Computed values

Formula & Symmetry & Functional & Average volume per atom [A^3/atom] & experiment \\
\hline
YAg3 & I4/mmm & r²SCAN & 20.1 & - \\
Ag3 Pd6 Te1 & C2/m & r²SCAN & 16.2 & - \\
AgZn2InS4 & I-4 & r²SCAN & 21.9 & - \\
Al1 In1 Sb2 & R3m & r²SCAN & 32.2 & - \\
Se4 Th1 Tl4 & C2/m & HSE06+D3 & 29.7 & - \\
P2 S3 Se3 Sn1 & R3 & r2SCAN+rVV10 & 24.5 & - \\
Hf1 N1 Ta2 & P4/nmm & r²SCAN & 15.1 & - \\
La1 Pd5 & P6/mmm & PBEsol & 17.9 & volume 17.97 Å³/atom (diffraction) \\